Computed values

Within r²SCAN, Ga2NP (P3m1) (+2.4% uniaxial strain along [0001]) is found to have an atomic volume of 15.8 A^3/atom.
Within MACE-MPA-0 (machine-learned potential), FeCrO$_3$ (R$\bar{3}$) is found to have an atomic volume of 10.6 A^3/atom.
Within rigid-ion Morse (force field), GeSi3O8 (P-4) (+1% uniaxial strain along [100]) is found to have an atomic volume of 18.0 A^3/atom.
Mo$_3$WS$_3$Se$_5$ (P3m1) (+0.8% biaxial strain in the (0001) plane) was studied in PET-OMAD-S+D3(BJ) (machine-learned potential), where its atomic volume equals 18.0 A^3/atom.
Within MACE-MPA-0 (machine-learned potential), L12 Rh$_3$Ta is found to have an atomic volume of 14.9 A^3/atom. In the lab, Rh3Ta (Pm-3m) shows a volume of 14.38 Å³/atom (diffraction).
MoPb2 (P6222) was studied in PBEsol, where its atomic volume equals 21.5 A^3/atom.
AlSc$_3$GaN$_5$ (Cm) was studied in PBEsol, where its atomic volume equals 10.3 A^3/atom.
SiGe (I$\bar{4}$m2) was studied in GFN1-xTB (tight binding) (remark: doubtful: it relaxed to a cell whose proportions differ from the given one's by over 8%), where its atomic volume equals 17.9 A^3/atom.
orthorhombic platinum monogermanide was studied in MACE-MPA-0 (machine-learned potential), where its atomic volume equals 16.8 A^3/atom. Experimentally, it has a volume of 16.08 Å³/atom (diffraction).
Within PBEsol, willemite-II silicon nitride (at 6 GPa) is found to have an atomic volume of 9.4 A^3/atom. In the lab, Si3N4 (P63/m) at ambient pressure shows a volume of 10.40 Å³/atom (295 K, diffraction).
Within PBEsol, aluminum nitride (Pa$\bar{3}$) is found to have an atomic volume of 10.0 A^3/atom. Experiment gives AlN (P63mc) a volume of 10.43 Å³/atom (diffraction).
YHF (F$\bar{4}$3m) was studied in MACE-MPA-0 (machine-learned potential), where its atomic volume equals 13.7 A^3/atom.
LuTaO4 (P-4m2) was studied in r²SCAN, where its atomic volume equals 11.2 A^3/atom. As measured, LuTaO4 (P2/c) has a volume of 11.92 Å³/atom (diffraction).
Within PET-MAD-S 1.6 (machine-learned potential), Ti$_2$ZrBa$_3$O$_9$ (Pmm2) is found to have an atomic volume of 13.7 A^3/atom.
Within PBE, Zn$_5$Pd$_5$Zr$_2$ (Cm) (-0.8% biaxial strain in the (001) plane) is found to have an atomic volume of 16.4 A^3/atom.
rock-salt SnAs (Fm-3m) (at 1 GPa) was studied in PBE+D3(BJ), where its atomic volume equals 23.1 A^3/atom.
NbTaN$_2$ (Cm) (+1.2% uniaxial strain along [001]) was studied in LDA, where its atomic volume equals 11.1 A^3/atom.
delta-tungsten mononitride (P$\bar{6}$m2) (+2.4% biaxial strain in the (0001) plane) was studied in PET-MAD-S 1.6 (machine-learned potential), where its atomic volume equals 10.4 A^3/atom. In the lab, unstrained WN (P-6m2) shows a volume of 10.23 Å³/atom (diffraction).
MgHg4Te5 (I-4m2) was studied in PBEsol, where its atomic volume equals 34.4 A^3/atom.
Within r²SCAN, ZnTe (F-43m) is found to have an atomic volume of 28.3 A^3/atom. Experiment gives it a volume of 28.08 Å³/atom (diffraction).
Within PBE+D3(BJ), WTaS$_4$ (P$\bar{6}$m2) (+0.5% biaxial strain in the (0001) plane) is found to have an atomic volume of 18.2 A^3/atom.
Within PET-MAD-S 1.6 (machine-learned potential), sodium aluminum molybdate (P2) is found to have an atomic volume of 10.9 A^3/atom. Experimentally, NaAlMo2O8 (C2/c) has a volume of 14.07 Å³/atom (diffraction).
Within PBE, In$_3$PAsBi (Pm) is found to have an atomic volume of 31.8 A^3/atom.
Sb2CuSn (Fm-3m) was studied in PBEsol, where its atomic volume equals 22.7 A^3/atom.
Within PBE, Zr4Co7Ge6 (Im-3m) is found to have an atomic volume of 14.4 A^3/atom.
Within PET-OMAD-S (machine-learned potential), InSc$_2$N$_3$ (P$\bar{3}$m1) (+1% biaxial strain in the (10-10) plane) is found to have an atomic volume of 11.8 A^3/atom.
Cd$_5$S$_2$Se$_2$Te (Imm2) was studied in SevenNet-l3i5 (machine-learned potential), where its atomic volume equals 29.4 A^3/atom.
GaBAs$_2$ (R3m) was studied in LDA, where its atomic volume equals 17.9 A^3/atom.
SnMgO$_2$ (P4mm) was studied in PBE+D3(BJ), where its atomic volume equals 17.1 A^3/atom.
Within r²SCAN, Cu$_2$Ir$_2$MoW$_3$ (Pm) (+3% biaxial strain in the (010) plane) is found to have an atomic volume of 15.0 A^3/atom.
TlScGe (F$\bar{4}$3m) was studied in PET-MAD-S 1.6 (machine-learned potential), where its atomic volume equals 25.5 A^3/atom.
aluminum niobate (P$\bar{4}$m2) (at 20 GPa) was studied in PET-OMAD-S (machine-learned potential), where its atomic volume equals 9.0 A^3/atom.